ScMnFeCoC (space group Pmmm) was studied in SCAN+rVV10, where its net moment equals 0.6 μB per atom. Within MACE-MPA-0 (machine-learned potential), ScRu2Ga2 (space group P4/mbm) (remark: doubtful: the cell is unstable against strain in DFT) is found to have an elastic constant C44 of 86.97 GPa, a Poisson's ratio (Hill average) of 0.322, a longitudinal speed of sound in a polycrystal of 5.542 km/s, a transverse speed of sound in a polycrystal of 2.837 km/s and an elastic Debye temperature of 379.8 K. Co8Sn(1 0 0) (space group I4/mmm) (11.3 Å film) was studied in r2SCAN+rVV10, where its net moment equals 1.6 μB per atom. Within PBEsol+DMFT, a neutral Mn-on-Fe antisite (site 2 of 3) in MnFe3B4 (space group Pmm2) (32-atom cell) is found to have a largest lasting moment of a d shell in the paramagnet of 1.613 μB and a largest instantaneous moment of a d shell of 2.392 μB. 6R-TaS2 was studied in DFT (LDA), where its density of states within about 0.4 eV of the Fermi level equals 0.495 states/eV per atom. A neutral Va_Sc center in Sc6ZrS8 (space group Fm-3m) (30-atom cell, from the pure elements) was studied in DFT-PBEsol, where its defect formation energy equals 2.1 eV. RhAl3S6(11-20) (space group R-3) (6.0 Å film) was studied in rev-vdW-DF2, where its ionization potential equals 5.8 eV. Within rev-vdW-DF2, a two-dimensional crystal of ZrSHCl (space group R3m) (2 layers) is found to have a hole mass (harmonic mean over directions) of 0.626 m_e. Within DFT-r2SCAN, an I_Cl center (site 1 of 2) in Ag2PbSnCl6 (space group R3) (1 in 24) is found to have a computed widest gap near the Fermi level of 2.970 eV and a computed gap between filled and empty levels of 2.970 eV. A Lu_Ca center in ilmenite-type CaSnO3 (12.5% Lu) was studied in DFT-HSE06, where its computed widest gap near the Fermi level equals 4.425 eV and its computed gap between filled and empty levels equals 0.000 eV. Measurements on undoped CaSnO3 (R-3) find a band gap of 4.4 eV (powder, optical absorption). L12 TiRh3 was studied in r2SCAN+SOC, where its density of states within about 0.4 eV of the Fermi level equals 0.835 states/eV per atom. Within PET-OMat-S (machine-learned potential), MoAl4(1 0 1) (space group I4/m) (12.4 Å film) is found to have a surface energy of 1.6 J/m². The (11-20) surface of CsNa5Bi2 (space group P3m1) (5.4 Å film) was studied in DFT (LDA), where its ionization potential equals 2.1 eV. Within r2SCAN+rVV10, Ta substituting for Mn in τ-MnAl (space group P4/mmm) (1 in 16) is found to have a substitution energy of 0.7 eV. Within DFT (LDA), Ba4CaF10(1 0 0) (space group I4/m) (9.5 Å film) is found to have an electron affinity of 0.5 eV. Within vdW-DF-cx, a neutral O_i center in CrN2 (space group P63/mmc) (54-atom cell, N-rich) (remark: doubtful: it includes the strain energy of another functional's geometry) is found to have a defect formation energy of 5.2 eV. Within DFT (LDA), a neutral Va_Mg center in KMgCuS2 (space group P2/c) (40-atom cell) (remark: doubtful: the moment doesn't fit the electron count, so bands are partly filled on this k-mesh) is found to have a net spin moment of the cell of 1.236 μB and a largest spin moment on one atom of 0.198 μB. Within DFT-PBEsol, B4As3P (space group P-43m) is found to have a volume of 13 Å³ per atom. A neutral Hf_Cu center in Hf3AuCu2Zn3 (space group P31m) (27-atom cell) was studied in DFT-PBEsol, where its density of states within about 0.4 eV of the Fermi level equals 0.653 states/eV per atom. LaHfNbN3 (space group P21/m) was studied in DFT-PBEsol, where its lowest optical phonon at the zone centre (negative if imaginary) equals 99.59 cm⁻¹. Within HSE03, Ta2Pd18In3Ga (space group I4/mmm) (remark: doubtful: it includes the strain energy of another functional's geometry) is found to have an energy of mixing from TaPd9Ga2 and TaPd9In2 in the I4/mmm structure of 5.461 meV/atom. Within DFT-r2SCAN, Ca3SeTe2 (space group P-3m1) is found to have a volume of 30 Å³ per atom. Within r2SCAN+D3(BJ), an As_S center (site 6 of 8) in Ta2WMoS8 (space group P3m1) (1 in 32) is found to have a density of states within about 0.4 eV of the Fermi level of 0.402 states/eV per atom. Within DFT-r2SCAN, SrMgPd2(11-20) (space group R-3m) (4.5 Å film) is found to have a work function of 3.7 eV.